Crystal; Space group; System; Theory; Volume [Å³/atom]; observed
ordered CdSe₀.₅S₀.₅; No. 115; 3 + 3 superlattice; PBEsol; 26; -
BaAu₅ intermetallic; No. 216; -; r²SCAN+rVV10; 21; BaAu5 (P6/mmm): volume 21.23 Å³/atom (diffraction)